Simulation summary

AgCd2GaS4 (space group Pmn21), Si on Ga's site, in the growth that favours it most by r2SCAN with HSE06 band edges (remark: further charges may be stable) => E_form (EF at midgap) 0.12 eV
LaSeF (space group P63/mmc), Se vacancy by hybrid DFT (HSE06) (remark: further charges may be stable) => (+2/+1) level relative to the valence band maximum 2.53 eV, (+2/+1) level's depth below the conduction band minimum 0.10 eV
Ag2TeS3 (space group Cc), P-for-S substitution, Wyckoff position 4a (0.28, 0.13, 0.64) by r2SCAN with HSE06 band edges => unpaired electron number in the q = +2 state 1, unpaired electron number in the q = +1 state 0.00, unpaired electron number in the q = -1 state 0.00
Cd4SeS3 (space group Pmn21), H interstitial by DD-RSH-CAM => (+1/−1) level relative to the valence band maximum 2.36 eV, (+1/−1) level's depth below the conduction band minimum 0.25 eV
cubic BaSnO3 (space group Pm-3m), Dy on Ba's site by r2SCAN with HSE06 band edges (remark: further charges may be stable; 4f levels left out) => (+1/0) level relative to the valence band maximum 2.50 eV, (+1/0) level's depth below the conduction band minimum 0.01 eV
Sc2Se3 (space group Fddd), Co on Sc's site, site 16g at 0.12 0.12 0.04 by r2SCAN with HSE06 band edges => zero-phonon line energy E_ZPL for capture of a hole by the defect with charge -2 1.16 eV, relaxation energy for hole capture in charge state -2 0.40 eV, mean phonon energy ħω for hole capture at q = -2 26 meV, lower bound on the Huang–Rhys factor S for hole capture in charge state -2 15.3, classical activation energy for non-radiative capture of a hole by the defect with charge -2 0.37 eV, luminescence band maximum for radiative capture of a hole by the defect with charge -2 0.77 eV
Ta3SiN4 (space group Pm-3m), (211) surface, ending in half a plane of Ta2N2 over TaSiN2 by DFT (r2SCAN) => workfunction 3.99 eV
AlN, Be–Y defect pair (Be_Al–Y_Al) by DFT (r2SCAN) (remark: the host may rearrange around Be_Al–Y_Al(+1)) => binding energy of the complex for Be_Al^0 + Y_Al^+1 ⇌ (Be_Al–Y_Al)^+1 (positive if bound) 0.42 eV
rock-salt LaTe (space group Fm-3m), (110) surface, ending in half a plane of LaTe over LaTe by r2SCAN+rVV10 => vertical relaxation of surface lanthanum (negative towards the centre of the slab) -0.39 Å, vertical relaxation of surface tellurium (negative towards the centre of the slab) 0.17 Å
PrRh2P2(101) (space group P4/nmm), P termination above Rh by DFT (r2SCAN) => direction-averaged surface stress (tensile positive) 1.0 N/m
InGeS3 (space group P-31m), N-for-S substitution, in the growth limit that most favours this defect by r2SCAN+rVV10 with HSE06 band edges => E_form at the VBM (q = +1) 2.17 eV, E_form at the VBM (q = 0) 2.84 eV, E_form at the VBM (q = -1) 3.81 eV
MgMoTeO6(001) (space group P21212), 2 O termination above Mo by r2SCAN+rVV10 => vertical relaxation of surface oxygen (negative towards the centre of the slab) -0.01 Å
MgSnN2 (space group Pna21), Sb-for-Sn substitution by hybrid DFT (HSE06) => (+1/0) level relative to the valence band maximum 2.24 eV, (+1/0) level's depth below the conduction band minimum 0.03 eV
beta-BiAsO4(110), 2 O termination above BiAs, from the bulk band edges by hybrid DFT (HSE06) => EA 3.68 eV
HgPSe2S (space group P-1) by r2SCAN+rVV10 => calculated band gap 1.64 eV
MnSc2O4 (space group Fd-3m), (100) surface, ending in half a plane of Mn over 2 O, from the bulk band edges by r2SCAN+U => valence band maximum below the vacuum level 5.11 eV
alpha-quartz SiO2 (space group P3221), N–S defect pair (N_O–S_O) by PBE0 => binding energy of the complex for N_O^0 + S_O^+1 ⇌ (N_O–S_O)^+1 (positive if bound) 1.79 eV, binding energy of the complex for N_O^0 + S_O^0 ⇌ (N_O–S_O)^0 (positive if bound) 0.19 eV, binding energy of the complex for N_O^-1 + S_O^0 ⇌ (N_O–S_O)^-1 (positive if bound) 0.22 eV
monoclinic HfO2 (space group P21/c), Si on Hf's site next to Ti on Hf's site by hybrid DFT (HSE06) (remark: Si_Hf–Ti_Hf(-4) may not be converged; some electrons of Si_Hf(-2) may be the host's own) => binding energy of the complex for EF at the CBM (positive if bound) -0.36 eV
SrCa2BiN (space group P4/mmm), Sr vacancy by DD-RSH-CAM (remark: further charges may be stable) => (0/−1) level relative to the valence band maximum 0.00 eV, (0/−1) level's depth below the conduction band minimum 0.83 eV, (−1/−2) level relative to the valence band maximum 0.02 eV, (−1/−2) level's depth below the conduction band minimum 0.82 eV
MgZnS2 (space group P-4m2), Li-for-Mg substitution, in the growth limit that most favours this defect by r2SCAN with HSE06 band edges => E_form (EF at midgap) 0.07 eV
high-pressure clinoenstatite (MgSiO3) (space group C2/c), Mg on Si's site by r2SCAN with HSE06 band edges => full width at half maximum of the emission band at 300 K for electron capture at charge -1 0.77 eV
Sr3CoIrO6(01-12) (space group R-3c), half a plane of SrCo termination above O, from the bulk band edges by DFT (r2SCAN) => EA 2.42 eV
BaBPO5 (space group P3221), interstitial O, in the growth that favours it most by r2SCAN with HSE06 band edges => E_form at the VBM (q = +1) 1.95 eV, E_form at the VBM (q = 0) 2.62 eV, E_form at the VBM (q = -1) 5.75 eV, E_form at the VBM (q = -2) 8.59 eV
CrRhSnO6(001) (space group P42nm), half a plane of SnO2 termination above RhO2 by DFT (r2SCAN) => workfunction 5.35 eV
ScS(10-11) (space group P63/mmc), half a plane of S termination above S and Sc by DFT (r2SCAN) => workfunction 3.73 eV
Mg2HgTe3 (space group Cc), Al-for-Mg substitution, 4a position (0, 0.08, 0), optimal growth conditions for forming this defect by r2SCAN+rVV10 with HSE06 band edges => E_form at the VBM (q = +1) -0.91 eV, E_form at the VBM (q = -1) 2.85 eV
Sr2O(CN2) (space group R-3m), antisite N on the O sublattice by r2SCAN with HSE06 band edges => full width at half maximum of the emission band at 300 K for electron capture at charge 0 0.53 eV
HfxZr1−xO2 (x = 0.25) (space group Pbca), random solid solution by DFT (r2SCAN) => alloy formation energy relative to the end members 0.3 meV per atom, solid-solution interaction parameter W 0.005 eV per shared site, crystallographic density Dx 7.14 g/cm³, relative volume of mixing ΔV_mix/V_Vegard 0.0 %
La2Zr2O7 (space group Cmc21) by DFT (r2SCAN) => formation energy per atom -3.73 eV/atom; vs experiment: La2Zr2O7 (Fd-3m): formation enthalpy -4102 kJ/mol (powder, 298 K, high-temperature oxide melt drop solution calorimetry)
zircon-type TmVO4(100), O termination above TmVO2, from the bulk band edges by DFT (r2SCAN) (remark: 4f levels left out) => EA 4.74 eV
Sr3Fe3Nb0.4Sb0.6Si2O14 (space group P321), random solid solution by r2SCAN+U => average magnitude of the local Fe spin moment (atomic spheres) 3.82 Bohr magnetons, average magnitude of the local O spin moment (atomic spheres) 0.10 Bohr magnetons
Sr3PdIrO6(010) (space group C2/c), Sr2O2 termination above Sr, from the bulk band edges by hybrid DFT (HSE06) => valence band maximum below the vacuum level 3.34 eV